Computed values

1. TiSiO4 (space group I-4), +2% biaxial strain in the (001) plane: HSE06 hybrid DFT theoretical minimum direct energy gap 5.929 eV
2. Ba<sub>2</sub>NF (space group No. 166): evGW0@r2SCAN theoretical minimum direct energy gap 2.033 eV
3. Sn3Pb5O12 (space group P1), -0.5% biaxial strain in the (001) plane: DFT (PBEsol) theoretical minimum direct energy gap 0.979 eV
4. CsPdO<sub>6</sub>Cl (space group No. 149): HSE06 hybrid DFT theoretical minimum direct energy gap 3.303 eV
5. lithium orthoniobate (Li<sub>3</sub>NbO<sub>4</sub>) (space group No. 121): DSH theoretical minimum direct energy gap 9.061 eV
6. MgCd<sub>5</sub>Te<sub>6</sub> (magnesium cadmium telluride) (space group No. 21), strained +1.5% in shear between [010] and [001]: r2SCAN meta-GGA theoretical minimum direct energy gap 1.422 eV
7. B1 zinc oxide, uniaxial strain ε = +0.75% along [001]: DD-RSH-CAM theoretical minimum direct energy gap 4.565 eV [experimental value: unstrained ZnO (P63mc): band gap 3.4 eV (298 K)]
8. pyrite-type cadmium peroxide, (110) biaxial strain, ε = -3.6%: HSE06 hybrid DFT theoretical minimum direct energy gap 3.133 eV, strain energy 17.76 meV per atom, mean in-plane stress σ<sub>∥</sub> (positive = tensile) -6.310 GPa
9. ordered Cd<sub>0.25</sub>Zn<sub>0.75</sub>O (space group No. 115): HSE06 hybrid DFT theoretical minimum direct energy gap 1.810 eV [experimental value: Cd0.25Zn0.75O (alloy, P63mc): band gap 2.46 eV (film, near-band-edge luminescence)]
10. molybdenum trioxide-II (space group No. 11), (001) biaxial strain, ε = +4.5%: rVV10 theoretical minimum direct energy gap 2.945 eV [experimental value: MoO3 (orthorhombic alpha-MoO3, Pnma): smallest direct gap 3.2 eV (nanostructure, diffuse reflectance spectroscopy)]
11. BeO (space group P42/mnm), +2% biaxial strain in the (110) plane: CAM-B3LYP theoretical minimum direct energy gap 12.23 eV [experimental value: unstrained BeO (P63mc): band gap 10.5 eV (300 K, average over anisotropy)]
12. rhombohedral RbLi2As (space group R-3m, rhombohedral): sX-LDA theoretical minimum direct energy gap 0.657 eV
13. Fr2NbSeCl5 (space group I4mm), -1.5% uniaxial strain along [001]: r2SCAN+SOC theoretical minimum direct energy gap 1.914 eV
14. CsPbO6I (space group P312), at 20 GPa: DFT (PBEsol) theoretical minimum direct energy gap 1.157 eV
15. Na<sub>2</sub>PtSe<sub>2</sub> (sodium platinum selenide) (space group No. 36), uniaxial strain ε = +2.4% along [010]: GW (G₀W₀@r2SCAN) theoretical minimum direct energy gap 2.631 eV
16. KNaSe6At2 (space group R3): PBE0 theoretical minimum direct energy gap 2.623 eV